monoclinic BNO$_{4}$ [P2$_{1}$] by hybrid DFT (HSE06) -> calculated energy band gap 4.19 eV
hexagonal In$_{2}$WN$_{2}$ [P-6m2] by DFT (r2SCAN) -> calculated energy band gap 0.00 eV
tetragonal AgMn$_{2}$AlTe$_{4}$ [P-4m2] by hybrid DFT (HSE06) -> calculated energy band gap 1.36 eV
monoclinic VSnAs$_{2}$ [C2/m] by r2SCAN+rVV10 -> calculated energy band gap 0.00 eV
rhombohedral AuNbSbTe$_{4}$ [R3m] by r2SCAN+rVV10 -> calculated energy band gap 0.00 eV
monoclinic RhSi$_{3}$ [C2/c] by DFT (r2SCAN) -> calculated energy band gap 0.00 eV
orthorhombic Be$_{3}$N$_{2}$ [Cmc2$_{1}$] by DFT (r2SCAN) -> calculated energy band gap 2.88 eV; vs lab value: Be3N2 (Ia-3): band gap = 3.8 eV (film, ellipsometry)
BaAu3GaS4 [C2/m] by DFT (r2SCAN) -> calculated energy band gap 1.09 eV
Cs3NaGe2Si2 [Pnma] by r2SCANh -> calculated energy band gap 2.08 eV
Ti2SiO6 [P-31m] by hybrid DFT (HSE06) -> calculated energy band gap 2.73 eV
rhombohedral NiMoCl$_{6}$ [R-3] by r2SCAN+U+rVV10 -> calculated energy band gap 0.60 eV
tetragonal HoOBr [P4/nmm] by DD-r2SCANH (remark: 4f levels left out) -> calculated energy band gap 6.67 eV